Simulation summary

crystal  space group  functional  result  observed
Mo8WY7F48  R-3, no. 148  r²SCAN+U  K0 8 GPa  -
α-tungsten monoboride  -  GGA-PBEsol  atomic volume 10.3 Å^3/atom  volume = 10.27 Å³/atom (diffraction)